Simulation summary

| Compound | Space group | System | expt. | Functional | Remark | Result |
|---|---|---|---|---|---|---|
| K2PtS2 | Cmc21, no. 36 | - | - | AM05 | - | computed smallest direct gap 1.680 eV |
| GaAg3 | Pm-3m, no. 221 | - | - | PET-MAD-S 1.6 (machine-learned potential) | - | energy of formation 0.03 eV per atom |
| CrCo2In | I4/mmm, no. 139 | - | CrCo2In (L2_1, Fm-3m): saturation moment per atom 0.295 μB (5 K) | DFT-HSE06 | - | net moment 1.85 μB per atom |
| InB3N4 | Cm, no. 8 | biaxially strained by +1% in the (001) plane | - | AM05 | - | computed smallest direct gap 0.745 eV |
| TiMo2RuN2 | Imm2 | - | - | DFT-r2SCAN | - | density of states within about 0.2 eV of the Fermi level 0.463 states/eV per atom; Drude plasma energy (mean over directions) 2.861 eV; resistivity times mean free path, ρλ (mean over directions) 18.52 10⁻¹⁶ Ω m² |
| Cs2TlCl5 | I4mm, no. 107 | - | - | DFT-PBEsol | - | hole mass (harmonic mean over directions) 2.017 m_e; shear modulus (Hill average) 2.55 GPa; Young's modulus (Hill average) 7.05 GPa; elastic constant C11 14.39 GPa; elastic constant C12 7.29 GPa |
| CuAu-I-type MnNi | - | - | - | DFT-r2SCAN | - | lowest optical phonon at the zone centre (negative if imaginary) 255.6 cm⁻¹ |
| D019 WCo3 | P63/mmc | - | - | DFT (LDA) | - | net moment 0.14 μB per atom |
| zirconium trisulphide (ZrS3) | P21/m, no. 11 | - | - | DFT (LDA) | - | lowest optical phonon at the zone centre (negative if imaginary) 76.08 cm⁻¹ |
| ordered InP0.4As0.6 | I-4m2, no. 119 | - | InP0.4As0.6 (alloy, F-43m): band gap 0.79 eV (film, 77 K, photoluminescence) | DFT-HSE06 | - | computed band gap 0.74 eV |
| AlPtNiZn | I-4m2, no. 119 | - | - | DFT-HSE06 | - | density of states within about 0.2 eV of the Fermi level 0.215 states/eV per atom; mean Fermi velocity 10.52 10⁵ m/s |
| Ta2NbGe6 | C222, no. 21 | - | - | SevenNet-l3i5 (machine-learned potential) | without LO-TO splitting | top optical phonon 274 cm⁻¹ |